First-principles data

Task: estimate the DFT-PBE result for a neutral V_{Ga} center in hexagonal Cu₃Ga in P6₃/mmc (24-atom cell) (remark: doubtful).
Answer: density of states within about 0.4 eV of the Fermi energy 0.332 states/eV per atom

Task: estimate the MS2 result for monoclinic GeSi₂ in C2/m.
Answer: calculated energy gap 0.99 eV

Task: estimate the PBE+D3 result for a sheet of SnSSe in Cm (1 layer).
Answer: calculated energy gap 0.92 eV
In experiments on SnSSe (alloy, P-3m1), the band gap is 1.59 eV (nanostructure, diffuse reflectance).

Task: estimate the DFT-PBEsol result for cubic KNaNiF₆ in F4̄3m (remark: doubtful: it includes the strain energy of another functional's geometry).
Answer: ΔH_mix relative to K₂NiF₆ (Fm3̄m) and Na₂NiF₆ (Fm3̄m) 9.908 meV atom⁻¹

Task: estimate the DFT-PBEsol result for a neutral V_{Sn} center in hexagonal ordered Sn₁.₅Ge₁.₅N₄ in P6̄ (28-atom cell, from the pure elements) (remark: doubtful: it includes the strain energy of another functional's geometry).
Answer: formation energy E_f 7.53 eV

Q: What does RPBE give for cubic Fe₃Sn(110) surface in Fm3̄m (8.4 Å film)?
A: The total magnetic moment per atom is 1.77 μB/atom.

Q: What does DFT (r2SCAN) give for orthorhombic Sn₂CGe in Pmn2₁?
A: The density of states within about 0.2 eV of the Fermi energy is 0.057 states/eV per atom.

Q: What does DFT (r2SCAN) give for rutile HfO2 in P42/mnm?
A: The calculated energy gap is 4.40 eV.
In experiments on HfO2 (amorphous), the band gap is 5.7 eV (electron energy loss spectroscopy).